DFT results

Formula	Symmetry	Case	Functional	Average volume per atom [A^3/atom]	measured
CdGaF6	R-3	-	PET-MAD-S 1.6 (machine-learned potential)	13	-
orthorhombic In₅AlN₆	Pmm2, no. 25	-	r2SCAN	15	-
Sc2SiGeS6	R3	-	optPBE-vdW	22	-
tetragonal K₂CdGeS₄	I4̄, no. 82	-	PBEsol	26	-
CdZn2S2Se	Imm2	-	SevenNet-l3i5 (machine-learned potential)	23	-
tetragonal BaCo₂Sn₂	I4/mmm, no. 139	-	SevenNet-l3i5 (machine-learned potential)	24	-
hexagonal W₂GaC	P6₃/mmc, no. 194	at 1.5 GPa	AM05	13	-
tetragonal HfTiZnIn	P4mm, no. 99	-	HISS	18	-
tetragonal Li₂O	P4₂/mnm, no. 136	-	vdW-DF-C09	10	Li2O (Fm-3m): volume = 8.23 Å³/atom (diffraction)
Eu4SSe2Te	Cmmm	-	SevenNet-0 (machine-learned potential)	30	-
monoclinic Ba₂Fe₂Rh₂SbAs₃	C2, no. 5	-	MS-B86bl	22	-
monoclinic W₄SeTe₇	Cm, no. 8	-	rev-vdW-DF2	26	-
trigonal Y₂ZrN₃	P3̄m1, no. 164	-	PET-OMAD-S (machine-learned potential)	13	-
monoclinic K₂AlInO₄	P2/m, no. 10	-	SevenNet-0 (machine-learned potential)	13	-
triclinic Sn₂PtSe₃S₃	P1, no. 1	-	rev-vdW-DF2	24	-
tetragonal HgCu₄	I4/m, no. 87	-1% uniaxial strain along [110]	PET-OMat-S (machine-learned potential)	14	-
Ge2Sn2S3Se	Cm	-	PBEsol	22	-
orthorhombic AlSc₂In	Pmmm, no. 47	-	MS2	21	-
rhombohedral Ca₂Rh₃Cu	R3̄m, no. 166	-	PBEsol	17	-
tetragonal Ca₄Bi₂O	I4/mmm, no. 139	-	PBEsol	26	-
rhombohedral MgSe	R3m, no. 160	-	r2SCAN	26	-
tetragonal LuTi₂Ga₄	I4/mmm, no. 139	+3.6% uniaxial strain along [001]	r2SCAN	17	-
rhombohedral MgSe₂	R3̄m, no. 166	+1.2% biaxial strain in the (0001) plane	PET-OMat-S (machine-learned potential)	26	-
orthorhombic AgIn	Cmcm, no. 63	-	HISS+SOC	21	-
monoclinic MgSnO₃	P2₁/m, no. 11	-1.5% biaxial strain in the (001) plane	r2SCAN+D3(BJ)	13	-
trigonal NbMoSi₂C₄	P3m1, no. 156	at 4 GPa	PBEsol	12	-
monoclinic Ga₄TeSe₂S	Pm, no. 6	-	PET-MAD-S 1.6+D3(BJ) (machine-learned potential)	25	-
orthorhombic RuPt₅	Cmmm, no. 65	-	r2SCAN	15	-
Mg4IrPtIn2	P-6m2	-	r2SCAN	19	-
NiAs-type MgTe	P6₃/mmc, no. 194	+1% biaxial strain in the (0001) plane	r2SCAN+D3(BJ)-ATM	26	unstrained MgTe (P63mc): volume = 33.00 Å³/atom (diffraction)
monoclinic TiSnSe₂Te₂	C2/m, no. 12	-	MS0	27	-
monoclinic Mg₂Sn₂P₃As	C2, no. 5	+2.25% biaxial strain in the (001) plane	HISS	26	-